First-principles data

- rhombohedral Al2 As1 P1 (112̄0) surface (space group R3m, No. 160), 17.8 Å thick: GGA-PBEsol VBM depth below vacuum 5.5 eV
- orthorhombic GeS (space group Pnma), sheet, 2 layers: optB88-vdW VBM depth below vacuum 4.9 eV [lab value: GeS (orthorhombic layered, Pnma): ionisation energy = 5.74 eV (XPS)]
- trigonal Ag1 Br2 Cu1 (112̄0) surface (space group P3m1, No. 156), 6.3 Å thick: DFT-LDA VBM depth below vacuum 5.6 eV
- anatase HfO₂ (001) surface, 7.8 Å thick: GGA-PBEsol VBM depth below vacuum 6.0 eV
- YCuTe2 (space group P3m1), (11-20) surface, 6.4 Å film: GGA-PBEsol VBM depth below vacuum 4.7 eV
- alpha-quartz GeO2 (space group P3121), (0001) surface, 7.5 Å film: GGA-PBEsol VBM depth below vacuum 8.2 eV
- rhombohedral Pb2 Se1 Te1 (112̄0) surface (space group R3̄m, No. 166), 6.7 Å thick: LAK VBM depth below vacuum 4.4 eV
- MgTe (space group F-43m), (110) surface, 16.1 Å film: GGA-PBE VBM depth below vacuum 5.8 eV
- Be3ZnSTeSe2 (space group Cm), (010) surface, 15.2 Å film: r²SCAN+D4 VBM depth below vacuum 5.9 eV
- open-framework Si (Si24), (001)-oriented surface, 6.3 Å thick hydrogen-passivated film: GGA-PBE VBM depth below vacuum 4.5 eV
- InBP2, (11-20) film, about 7 Å thick (on the ordered crystal's own axes), with Sb for the outermost P: HSE06+D3(BJ) VBM depth below vacuum 5.0 eV
- Li3AuH4O4 (space group Cm), sheet, 2 layers: PBE+D3(BJ) (remark: doubtful) VBM depth below vacuum 3.9 eV
- As2 Ge3 P4 Si3, freestanding sheet: GGA-PBE (remark: doubtful) VBM depth below vacuum 5.6 eV
- tetragonal O2 Pb1 Zn1 (space group P4mm, No. 99), freestanding sheet, 2-layer slab: DFT-LDA (remark: doubtful) VBM depth below vacuum 4.4 eV
- TlInS₂-II (112̄0) surface (space group R3̄m, No. 166), 5.8 Å thick: WC VBM depth below vacuum 4.7 eV
- trigonal Al2 In1 N3 (112̄0) surface (space group P3m1, No. 156), 6.5 Å thick: r²SCAN VBM depth below vacuum 5.4 eV
- monoclinic Ge1 Se1 Sn1 Te1 (space group Pm, No. 6), freestanding sheet, number of layers: 1: rev-vdW-DF2 (remark: doubtful) VBM depth below vacuum 4.9 eV
- Sn3S5Se (space group Cm), sheet, 1 layer: PBE+D3(BJ) (remark: doubtful) VBM depth below vacuum 6.2 eV
- Janus SnSSe, freestanding sheet, 4-layer slab: PBE+D3(BJ) (remark: doubtful) VBM depth below vacuum 5.5 eV
- hexagonal Si1 Sn1 (101̄0) surface (space group P6₃mc, No. 186), 3.7 Å thick hydrogen-passivated film: HSE06@PBE VBM depth below vacuum 5.2 eV
- trigonal Al1 N2 W1 (112̄0) surface (space group P3m1, No. 156), 5.9 Å thick: GGA-PBE VBM depth below vacuum 3.7 eV
- tetragonal Al1 F4 K1 (100) surface (space group I4̄m2, No. 119), 7.3 Å thick: PW91 VBM depth below vacuum 9.0 eV
- 2H-WTe2 (space group P63/mmc), sheet, 3 layers: DFT-LDA VBM depth below vacuum 4.8 eV
- Ga1 In1 O2, freestanding sheet: HSE (remark: doubtful) VBM depth below vacuum 8.0 eV
- Mg1 O1, (101̄0) thin film, ca. 14 Å thick, outermost magnesium exchanged for cadmium: PBE+D3(BJ) VBM depth below vacuum 5.4 eV
- Li4SSe (space group R-3m), (11-20) surface, 6.2 Å film: HSE VBM depth below vacuum 5.9 eV
- trigonal La2 O3 (0001) surface (space group P3̄m1, No. 164), 5.9 Å thick: r²SCAN VBM depth below vacuum 5.8 eV
- monoclinic ZrO₂ (010) surface (space group P2₁/c, No. 14), 7.8 Å thick: r²SCAN VBM depth below vacuum 3.8 eV
- Al1 N1 (101̄0) surface, 16.2 Å thick: HSE06@PBE VBM depth below vacuum 6.6 eV [lab value: Al1 N1 (P63mc): ionisation energy = 9.5 eV (air-exposed epitaxial film, unchanged after sputter and anneal, synchrotron ARUPS)]
- InAlAsSb (space group R3m), (11-20) surface, 4.3 Å film: GGA-PBE VBM depth below vacuum 5.1 eV
- chalcopyrite CuGaSe2 (space group I-42d), (110) surface, 4.0 Å film: PW91 VBM depth below vacuum 5.5 eV
- orthorhombic In3 P2 Sb1 (010) surface (space group Imm2, No. 44), 6.4 Å thick: rSCAN VBM depth below vacuum 4.8 eV